PbTe [#194], -4.5% biaxial (0001) strain at constant perpendicular cell length; PBE (remark: without LO-TO splitting); highest optical phonon frequency at Γ 117 cm-1; vs expt.: unstrained PbTe (rocksalt, Fm-3m): highest zone-centre phonon 25.81 cm⁻¹ (single crystal, 100 K, inelastic neutron scattering)